P4O6 (space group P21/m, #11) / r2SCAN+rVV10 / density: 2.46 g/cm³ / energy above competing phases: 183 meV/atom / cohesive energy: 4.75 eV/atom; vs expt.: density = 2.135 g/cm³ (294 K, dilatometry), cohesive energy = 4393.7 kJ/mol (enthalpy of atomisation at 298 K)
zinc-blende BP / HSE / volume: 12 Å³ per atom; vs expt.: volume = 11.77 Å³/atom (diffraction)
Lu3SbO7 (space group Cmcm, #63), start: r²SCAN / G0W0@r2SCAN / least direct gap by G0W0 from r2SCAN: 5.55 eV / excess of the least direct gap over the band gap by G0W0 from r2SCAN: 0.41 eV
LaIr3Ge2 (space group P6/mmm) / r2SCAN+rVV10 / shear modulus: 107 GPa / Young's modulus: 272 GPa
Ho3GeTe2 (space group Fddd, #70) / r2SCAN+rVV10 (remark: 4f moments left out) / magnetic moment: 0.0 μB per atom
W3Re (space group Fm-3m, #225), (211) facet / r²SCAN / work function: 4.4 eV
Ca2Nb2O7 (space group Fd-3m) / r²SCAN / depth of the self-trapped electron's level: 0.71 eV / electron self-trapping energy: 0.16 eV / depth of the level of an electron self-trapped on Nb: 0.71 eV
BaCu3O4 (space group Cmmm, #65) / r²SCAN / shear modulus: 41 GPa / Young's modulus: 106 GPa
YMnIr (space group Imma, #74), (101) facet / r²SCAN / surface energy: 1.7 J/m²
Y3AlO6 (space group Cmc21, #36) / G0W0@r2SCAN / theoretical band gap by G0W0: 6.77 eV
Ag2MgGeTe4 (space group I-4, #82) / HSE / theoretical band gap: 1.1 eV
MgZn3Se4 (space group I-42m, #121) / r2SCAN+rVV10 / binding energy of a hydrogen-like donor: 29.5 meV / orbital radius of a hydrogen-like donor: 28.4 Å / static permittivity that screens a point charge: 8.6